Simulation summary

At the N12 level, Si2CGe (P63mc) shows a cell volume per atom of 14 Å³/atom.
At the TPSS level, ordered Sn0.25Ge0.125Si0.625 (P3m1) (-0.8% biaxial strain parallel to (0001)) shows a density of states within about 0.2 eV of the Fermi energy of 0.093 states/eV per atom, an E_strain of 1.609 meV per atom and an average in-plane stress (σ_xx + σ_yy)/2 (tensile > 0) of -1.267 GPa.
At the GAM level, TiSi3C4 (P3m1) shows a conduction-band effective mass of 0.83 mₑ.
According to r2SCAN+rVV10, Pb4CdS4Se (R3m) has a hole effective mass m_h* harmonically averaged over directions of 0.233 mₑ.
At the HSE level, Ca2SnF8 (C2/m) ([010]–[001] shear strain: +1.5%) shows a calculated E_g^dir of 7.080 eV.
According to DFT-LDA, Co3Ni (Pm-3m) (1.5 GPa) has a lowest Γ-point phonon frequency excluding acoustic modes (imaginary reported as negative) of 196.3 cm^-1.
According to WC, Mn3Pt (P63/mmc) has a density of states within about 0.2 eV of the Fermi energy of 0.543 states/eV per atom.
At the r²SCAN level, wurtzite MgSe (P63mc) (+2.25% uniaxial strain along [1-100]) shows a lowest Γ-point phonon frequency excluding acoustic modes (imaginary reported as negative) of 60.63 cm^-1.
At the MACE-MPA-0 (machine-learned potential) level, BaAuNiGa (R3m) shows a Hill shear modulus of 10.06 GPa, a Young's modulus (Voigt–Reuss–Hill average) of 28.32 GPa, a second-order elastic constant C11 of 87.90 GPa, a second-order elastic constant C12 of 74.95 GPa, a second-order elastic constant C13 of 23.42 GPa and a second-order elastic constant C33 of 68.17 GPa.
According to HSE, AcScTeO6 (P312) (uniaxial strain ε = +1% along [0001]) has a cell volume per atom of 15 Å³/atom.
According to PET-OMAD-S (machine-learned potential), ordered Cd0.2Hg0.2Zn0.6Se (R3m) has a heat of formation of -0.5 eV/atom.
According to HSE, LiScAgAl (F-43m) has a Hill shear modulus of 54.07 GPa, a Young's modulus (Voigt–Reuss–Hill average) of 131.9 GPa, a second-order elastic constant C11 of 117.8 GPa, a second-order elastic constant C12 of 59.00 GPa, a second-order elastic constant C44 of 81.26 GPa and a ν_H of 0.220.
At the rev-vdW-DF2+U level, GdSH (P63/mmc) shows a hole effective mass m_h* harmonically averaged over directions of 0.184 mₑ and a largest single-site spin moment (m_max) of 6.857 Bohr magnetons.
As measured, CoS (P63/mmc) has a volume of 12.66 Å³/atom (diffraction). According to HSE, CoS (F-43m) has a cell volume per atom of 15 Å³/atom.
In experiments on unstrained Sb2Se3 (Pnma), the band gap is 1.2 eV (300 K). At the optB88-vdW level, orthorhombic Sb2Se3 (-3% biaxial strain in (010), no Poisson relaxation) shows a calculated bandgap energy of 0.8 eV.
At the GW (G₀W₀@HSE06) level, tetragonal PbTiO3 (P4mm) (+2% biaxial strain in the (110) plane, other dimensions held) shows a calculated E_g^dir of 4.362 eV.
At the HSE level, ordered CdGeP1.5Sb0.5 (C2) shows a cell volume per atom of 24 Å³/atom.
According to PET-MAD-S 1.6 (machine-learned potential), RuAsSe (P21/c) has a lowest Γ-point phonon frequency excluding acoustic modes (imaginary reported as negative) of 111.7 cm^-1.
At the GGA-PBEsol level, YScIn2N4 (C2/m) shows a lowest Γ-point phonon frequency excluding acoustic modes (imaginary reported as negative) of 118.5 cm^-1, an ε_∞ (isotropic average) of 9.064, a κ_l,avg (300 K) of 7.749 W m⁻¹ K⁻¹, an average κ_L at room temperature (isotopically pure) of 7.753 W m⁻¹ K⁻¹ and a direction-averaged n(0) of 3.011.
Experiment gives LaCuO2 (R-3m) a volume of 18.10 Å³/atom (diffraction). At the TM level, LaCuO2 (P63/mmc) shows a cell volume per atom of 18 Å³/atom.
At the HSE06+D3(BJ) level, CAl4Cl6O (R3m) shows a calculated E_g^dir of 3.349 eV.
At the rVV10 level, CuF3 (C2/m) shows a largest single-site spin moment (m_max) of 1.098 Bohr magnetons.
As measured, unstrained SrRuO3 (perovskite, Pnma) has an ordered moment of 1.4 μB (for Ru, neutron diffraction). At the r²SCAN level, tetragonal perovskite SrRuO3 (I4/mcm) (+0.5% biaxial strain parallel to (110)) shows a density of states within about 0.2 eV of the Fermi energy of 0.257 states/eV per atom, a near-E_F spin polarization of -88.99 %, a largest single-site spin moment (m_max) of 1.247 Bohr magnetons, an E_strain of 0.739 meV per atom and an average in-plane stress (σ_xx + σ_yy)/2 (tensile > 0) of 1.941 GPa.
According to r²SCAN, Ba2SrAu (P4/mmm) has a basal-plane ρλ of 23.23 10⁻¹⁶ Ω m² and an out-of-plane (c-axis) ρλ product of 27.89 10⁻¹⁶ Ω m².
At the MACE-MPA-0 (machine-learned potential) level, ordered BaMgAl2.5Ga0.5 (C222) shows a K_0 of 40 GPa.
At the r2SCAN+SOC level, CaCu2Si (P63/mmc) shows a density of states within about 0.2 eV of the Fermi energy of 0.327 states/eV per atom.
At the r²SCAN level, NiPtAl2 (I-4m2) shows a density ρ of 9.674 g/cm3, an average distance from each atom to its closest neighbor of 2.557 angstrom, an a-axis lattice constant of 3.616 angstrom, a c-axis length of 8.081 angstrom and a ⟨d⟩ from the Pt site to its 12 NNs of 2.660 angstrom.
At the HSE level, δ-WN (P-6m2) (+2% biaxial strain in (10-10), no Poisson relaxation) shows a density of states within about 0.2 eV of the Fermi energy of 0.454 states/eV per atom, a mean Fermi velocity ⟨v_F⟩ of 8.087 10⁵ m/s, an E_strain of 24.82 meV per atom and an average in-plane stress (σ_xx + σ_yy)/2 (tensile > 0) of 18.78 GPa.
At the r²SCAN level, AgAlSnSe4 (I-4) shows a cell volume per atom of 27 Å³/atom.
In the lab, HfO2 (P21/c) at ambient pressure shows a highest zone-centre phonon of 773 cm⁻¹ (Raman scattering). At the GGA-PBEsol level, polar orthorhombic HfO2 (Pca21) (10 GPa) (remark: without LO-TO splitting) shows a highest phonon wavenumber at q = 0 (without LO–TO splitting) of 768 cm^-1.
Experimentally, unstrained Cu2HgGeS4 (high-temperature orthorhombic, Pmn21) has a band gap of 1.6 eV. At the PBE0 level, stannite Cu2HgGeS4 (I-42m) (+0.5% biaxial strain parallel to (110)) shows a calculated bandgap energy of 1.8 eV.
According to GGA-PBEsol, NbW3Si8 (Pmmm) has a lowest Γ-point phonon frequency excluding acoustic modes (imaginary reported as negative) of 140.7 cm^-1, an electron-phonon coupling parameter of 0.208 and a conduction-electron mean free path at room temperature of 11.67 nm.